Computed values

TiPdSi (P-62m), Zr substituting for Ti, 1 in 9
functional: DFT (r2SCAN)
unit-cell parameter a: 6.442 angstrom
c-axis length: 3.752 angstrom
average distance from the impurity site to the 11 nearest atoms: 2.862 angstrom
ΔV_atom/V_atom: 1.370 %

monoclinic SrFeO₂Cl (110) (C2/m), 10.8-Å-thick slab
functional: HSE12s
remark: not the ground state
calculated electronic band gap: 3.8 eV

Bi2Te3-type In₂Te₃, I_Te (6-fold site), 1 in every 21 substituted
functional: r²SCAN+D3(BJ)
remark: doubtful: the cells may differ in a second way, such as a distortion that only some of them made, so their differences needn't come from the stated change
DOS within ~0.4 eV of EF: 0.163 states/eV per atom

rhombohedral lanthanum iron silicide LaFe₂Si (R3m), neutral V_Fe (site 2 of 2), 32 atoms/cell
functional: DFT (r2SCAN)
remark: doubtful
total spin moment per cell: 28.95 μ_B

triclinic Ca-Ag-Ga compound Ca₃Ag₃Ga (P1̄), Cd_Ga, 1 in every 4 substituted
functional: PET-MAD-S 1.6 (machine-learned potential)
ΔE_sub: 0.4 eV

monoclinic Ba₂BiTaO₆, Nb_Bi, 1 in every 4 substituted
functional: DFT-PBEsol
calculated widest gap in the density of states around EF: 1.457 eV
calculated energy of the lowest unoccupied state relative to the highest occupied state: 0.000 eV
experiment: Ba2BiTaO6 (R-3): band gap = 3.2 eV (film, 40 nm, optical absorption)

Pd4Zn2GaSn (P4/mmm), neutral Sn-on-Pd antisite, 32-atom cell, from the pure elements
functional: MACE-MPA-0 (machine-learned potential)
defect formation enthalpy ΔHf: 2.2 eV

monoclinic Mg₃Sc₂SiO₈ (Cm), neutral V_Mg (site 2 of 3), 28 atoms/cell
functional: DFT-PBEsol
total spin moment per cell: 2 μ_B
largest atomic spin magnetic moment: 0.540 μ_B

hexagonal Ca-Co-In-Sn compound Ca₃CoIn₃Sn₂ (P6̄2m)
functional: DFT-PBEsol
DOS within ~0.4 eV of EF: 0.460 states/eV per atom

GeGa4Se7 (Pc), neutral Ga vacancy (site 1 of 4), 48-atom cell, from the pure elements
functional: DFT (LDA)
remark: doubtful: it includes the strain energy of another functional's geometry
defect formation enthalpy ΔHf: 3.1 eV

monoclinic nickel zinc oxide Ni₄ZnO₅ (C2/m)
functional: hybrid DFT (HSE06)
remark: not the ground state
largest atomic spin magnetic moment: 1.745 μ_B

half-Heusler HfRhAs (F-43m)
functional: DFT-PBEsol
harmonic average of the effective mass of holes over crystal directions: 0.251 mₑ
polycrystalline shear modulus in the Voigt-Reuss-Hill approximation: 60.34 GPa
Hill Young's modulus EH: 161.5 GPa
elastic tensor component C11: 227.0 GPa
elastic tensor component C12: 136.8 GPa

MgY2Te4 (C2/m), (001) surface, 13.1 Å film
functional: BEEF-vdW
remark: doubtful: it includes the strain energy of another functional's geometry
E_surf: 1.0 J/m²

Ca4Po3Te (Pm-3m)
functional: WC
remark: doubtful: it includes the strain energy of another functional's geometry
mixing enthalpy with respect to Fm3̄m CaPo and Fm3̄m CaTe: 4.565 meV per atom

MgLa2SiO6 (I4/m), (100) surface, 10.7 Å film
functional: PBEsol+D3(BJ)
calculated minimum direct band gap: 3.807 eV

orthorhombic scandium bismuth telluride Sc₃BiTe₂ (001) (Immm), 6.2-Å-thick slab
functional: PET-OMat-S (machine-learned potential)
E_surf: 0.6 J/m²

Mg3Pd4Al2 (P-3m1), (11-20) surface, 8.7 Å film
functional: r²SCAN+rVV10
workfunction: 4.3 eV

tetragonal Ta-Fe compound Ta₅Fe (P4/mmm)
functional: hybrid DFT (HSE06)
DOS within ~0.2 eV of EF: 0.704 states/eV per atom
spin polarisation in the vicinity of the Fermi level: 5.33 %
largest atomic spin magnetic moment: 2.246 μ_B

orthorhombic lead oxide PbO₂ (Pnma), Pd_Pb, 1 in every 8 substituted
functional: DFT (r2SCAN)
unit-cell parameter a: 8.132 angstrom
b-axis length: 3.438 angstrom
c-axis length: 5.607 angstrom
average distance from the impurity site to the 7 nearest atoms: 2.179 angstrom
ΔV_atom/V_atom: -2.523 %

Ti2Ga5 (P4/mbm), (100) surface, 18.1 Å film
functional: DFT (r2SCAN)
E_surf: 1.7 J/m²

tetragonal dysprosium rhodium silicide DyRh₂Si₂ (I4/mmm), Zr_Dy, 1 in every 5 substituted
functional: hybrid DFT (HSE06)
DOS within ~0.4 eV of EF: 0.289 states/eV per atom
spin polarisation in the vicinity of the Fermi level: 0.89 %
total spin moment per cell: 20.29 μ_B
largest atomic spin magnetic moment: 5.055 μ_B

YFe2SiP (I4mm), Pt substituting for Fe, 1 in 10
functional: hybrid DFT (HSE06)
remark: doubtful: it includes the strain energy of another functional's geometry
ΔE_sub: -2.2 eV

W (Im-3m)
functional: DFT (r2SCAN)
DOS within ~0.4 eV of EF: 0.433 states/eV per atom

tetragonal strontium palladium silicide SrPd₂Si₂ (I4/mmm)
functional: HSEsol
DOS within ~0.2 eV of EF: 0.464 states/eV per atom

tetragonal W-Pd compound WPd₂ (I4/mmm)
functional: DFT-PBEsol
bulk modulus K: 242 GPa

monoclinic Ca-Au-Cu compound Ca₆Au₅Cu (C2/m), neutral Cu_Au (site 3 of 3), 36 atoms/cell
functional: r²SCAN+SOC
DOS within ~0.4 eV of EF: 0.579 states/eV per atom

Zr3Pt4Si4 (Immm)
functional: SCAN+rVV10
calculated electronic band gap: 0.0 eV

CuAsSe2 (Pna21)
functional: DFT (r2SCAN)
heat of formation: -0.1 eV/atom
experiment: CuAsSe2 (phase not stated): formation enthalpy = -73.8 kJ/mol (298 K, EMF)

orthorhombic La-Zn-In compound La₆ZnIn₅ (Cmmm)
functional: AM05
remark: doubtful: it includes the strain energy of another functional's geometry
heat of formation: -0.4 eV/atom

hexagonal Sr-Au-Al compound Sr₂Au₃Al₆ (101̄0) (P6̄2m), 6.9-Å-thick slab
functional: hybrid DFT (HSE06)
calculated electronic band gap: 0.0 eV

ZrCuGaSe3 (Cmcm)
functional: HSE12s
calculated electronic band gap: 0.9 eV

K3Na3Pt3SbTe5 (Cm), close pair
functional: DFT (r2SCAN)
remark: doubtful: the reference from which the result counts may be unsound
E(pair) − E(isolated defects): -0.136 eV